MgCd4S5 (space group I-4) | r²SCAN+rVV10 | lattice thermal conductivity along a at 300 K by the Boltzmann equation in r2SCAN 7.32 W/(m K) | lattice thermal conductivity along b at 300 K by the Boltzmann equation in r2SCAN 7.32 W/(m K) | lattice thermal conductivity along c at 300 K by the Boltzmann equation in r2SCAN 5.81 W/(m K) | free path beyond which half of the heat is carried at 300 K by the Boltzmann equation in r2SCAN 188.5 nm | mean lattice thermal conductivity with one isotope of each element at 300 K by the Boltzmann equation in r2SCAN 6.95 W/(m K) | share of the heat-carrying phonons' scattering that is by four-phonon collisions at 300 K by the Boltzmann equation in r2SCAN 21.7 %
CaMg2UN4 (space group No. 139) | r2SCAN | lattice thermal conductivity along a at 300 K by the Boltzmann equation in r2SCAN 6.96 W/(m K) | lattice thermal conductivity along b at 300 K by the Boltzmann equation in r2SCAN 6.96 W/(m K) | lattice thermal conductivity along c at 300 K by the Boltzmann equation in r2SCAN 8.48 W/(m K) | free path beyond which half of the heat is carried at 300 K by the Boltzmann equation in r2SCAN 58.6 nm | mean lattice thermal conductivity with one isotope of each element at 300 K by the Boltzmann equation in r2SCAN 7.50 W/(m K) | share of the heat-carrying phonons' scattering that is by four-phonon collisions at 300 K by the Boltzmann equation in r2SCAN 10.8 %
chalcopyrite CdGeP2 (space group No. 122) | r2SCAN | lattice thermal conductivity along a at 300 K by the Boltzmann equation in r2SCAN 14.07 W/(m K) | lattice thermal conductivity along b at 300 K by the Boltzmann equation in r2SCAN 14.07 W/(m K) | lattice thermal conductivity along c at 300 K by the Boltzmann equation in r2SCAN 14.02 W/(m K) | free path beyond which half of the heat is carried at 300 K by the Boltzmann equation in r2SCAN 341.4 nm | mean lattice thermal conductivity with one isotope of each element at 300 K by the Boltzmann equation in r2SCAN 14.55 W/(m K) | share of the heat-carrying phonons' scattering that is by four-phonon collisions at 300 K by the Boltzmann equation in r2SCAN 11.3 %; vs experimental value: thermal conductivity 11 W/(m K) (298 K), thermal conductivity 11 W/(m K) (300 K)
Li2ZnGeTe4 (space group I-4) | r²SCAN+rVV10 | lattice thermal conductivity along a at 300 K by the Boltzmann equation in r2SCAN 3.49 W/(m K) | lattice thermal conductivity along b at 300 K by the Boltzmann equation in r2SCAN 3.49 W/(m K) | lattice thermal conductivity along c at 300 K by the Boltzmann equation in r2SCAN 4.36 W/(m K) | free path beyond which half of the heat is carried at 300 K by the Boltzmann equation in r2SCAN 93.3 nm | mean lattice thermal conductivity with one isotope of each element at 300 K by the Boltzmann equation in r2SCAN 3.85 W/(m K) | share of the heat-carrying phonons' scattering that is by four-phonon collisions at 300 K by the Boltzmann equation in r2SCAN 18.1 %
NbI2Cl2 (space group No. 71) | r²SCAN+rVV10 | lattice thermal conductivity along a at 300 K by the Boltzmann equation in r2SCAN 4.14 W/(m K) | lattice thermal conductivity along b at 300 K by the Boltzmann equation in r2SCAN 0.97 W/(m K) | lattice thermal conductivity along c at 300 K by the Boltzmann equation in r2SCAN 0.84 W/(m K) | free path beyond which half of the heat is carried at 300 K by the Boltzmann equation in r2SCAN 23.9 nm | mean lattice thermal conductivity with one isotope of each element at 300 K by the Boltzmann equation in r2SCAN 2.00 W/(m K) | share of the heat-carrying phonons' scattering that is by four-phonon collisions at 300 K by the Boltzmann equation in r2SCAN 17.4 %
Pt2In2O7 (space group Fd-3m) | r2SCAN | lattice thermal conductivity along a at 300 K by the Boltzmann equation in r2SCAN 15.87 W/(m K) | lattice thermal conductivity along b at 300 K by the Boltzmann equation in r2SCAN 15.87 W/(m K) | lattice thermal conductivity along c at 300 K by the Boltzmann equation in r2SCAN 15.87 W/(m K) | free path beyond which half of the heat is carried at 300 K by the Boltzmann equation in r2SCAN 135.1 nm | mean lattice thermal conductivity with one isotope of each element at 300 K by the Boltzmann equation in r2SCAN 15.91 W/(m K) | share of the heat-carrying phonons' scattering that is by four-phonon collisions at 300 K by the Boltzmann equation in r2SCAN 7.1 %
Si2BP (space group I-42d) | r²SCAN+rVV10 | lattice thermal conductivity along a at 300 K by the Boltzmann equation in r2SCAN 163.01 W/(m K) | lattice thermal conductivity along b at 300 K by the Boltzmann equation in r2SCAN 163.01 W/(m K) | lattice thermal conductivity along c at 300 K by the Boltzmann equation in r2SCAN 165.25 W/(m K) | free path beyond which half of the heat is carried at 300 K by the Boltzmann equation in r2SCAN 470.3 nm | mean lattice thermal conductivity with one isotope of each element at 300 K by the Boltzmann equation in r2SCAN 174.73 W/(m K) | share of the heat-carrying phonons' scattering that is by four-phonon collisions at 300 K by the Boltzmann equation in r2SCAN 4.0 %
In2TeSe4 (space group I4/m) | r²SCAN+rVV10 | lattice thermal conductivity along a at 300 K by the Boltzmann equation in r2SCAN 2.94 W/(m K) | lattice thermal conductivity along b at 300 K by the Boltzmann equation in r2SCAN 2.94 W/(m K) | lattice thermal conductivity along c at 300 K by the Boltzmann equation in r2SCAN 3.94 W/(m K) | free path beyond which half of the heat is carried at 300 K by the Boltzmann equation in r2SCAN 50.3 nm | mean lattice thermal conductivity with one isotope of each element at 300 K by the Boltzmann equation in r2SCAN 3.31 W/(m K) | share of the heat-carrying phonons' scattering that is by four-phonon collisions at 300 K by the Boltzmann equation in r2SCAN 10.9 %
monazite-type LaAsO4 | r2SCAN | lattice thermal conductivity along a at 300 K by the Boltzmann equation in r2SCAN 3.07 W/(m K) | lattice thermal conductivity along b at 300 K by the Boltzmann equation in r2SCAN 2.51 W/(m K) | lattice thermal conductivity along c at 300 K by the Boltzmann equation in r2SCAN 2.82 W/(m K) | free path beyond which half of the heat is carried at 300 K by the Boltzmann equation in r2SCAN 14.2 nm | mean lattice thermal conductivity with one isotope of each element at 300 K by the Boltzmann equation in r2SCAN 2.68 W/(m K) | share of the heat-carrying phonons' scattering that is by four-phonon collisions at 300 K by the Boltzmann equation in r2SCAN 9.2 %
Cu2CdSiTeSe3 (space group No. 8) | r²SCAN+rVV10 | lattice thermal conductivity along a at 300 K by the Boltzmann equation in r2SCAN 3.49 W/(m K) | lattice thermal conductivity along b at 300 K by the Boltzmann equation in r2SCAN 3.39 W/(m K) | lattice thermal conductivity along c at 300 K by the Boltzmann equation in r2SCAN 3.08 W/(m K) | free path beyond which half of the heat is carried at 300 K by the Boltzmann equation in r2SCAN 137.8 nm | mean lattice thermal conductivity with one isotope of each element at 300 K by the Boltzmann equation in r2SCAN 3.29 W/(m K) | share of the heat-carrying phonons' scattering that is by four-phonon collisions at 300 K by the Boltzmann equation in r2SCAN 15.7 %
MgHgTe2 (space group No. 160) | r2SCAN | lattice thermal conductivity along a at 300 K by the Boltzmann equation in r2SCAN 2.04 W/(m K) | lattice thermal conductivity along b at 300 K by the Boltzmann equation in r2SCAN 2.04 W/(m K) | lattice thermal conductivity along c at 300 K by the Boltzmann equation in r2SCAN 1.33 W/(m K) | free path beyond which half of the heat is carried at 300 K by the Boltzmann equation in r2SCAN 23.3 nm | mean lattice thermal conductivity with one isotope of each element at 300 K by the Boltzmann equation in r2SCAN 1.82 W/(m K) | share of the heat-carrying phonons' scattering that is by four-phonon collisions at 300 K by the Boltzmann equation in r2SCAN 31.0 %
RbY(TeO3)2 (space group No. 62) | r2SCAN | lattice thermal conductivity along a at 300 K by the Boltzmann equation in r2SCAN 0.88 W/(m K) | lattice thermal conductivity along b at 300 K by the Boltzmann equation in r2SCAN 1.88 W/(m K) | lattice thermal conductivity along c at 300 K by the Boltzmann equation in r2SCAN 0.75 W/(m K) | free path beyond which half of the heat is carried at 300 K by the Boltzmann equation in r2SCAN 12.5 nm | mean lattice thermal conductivity with one isotope of each element at 300 K by the Boltzmann equation in r2SCAN 1.18 W/(m K) | share of the heat-carrying phonons' scattering that is by four-phonon collisions at 300 K by the Boltzmann equation in r2SCAN 20.5 %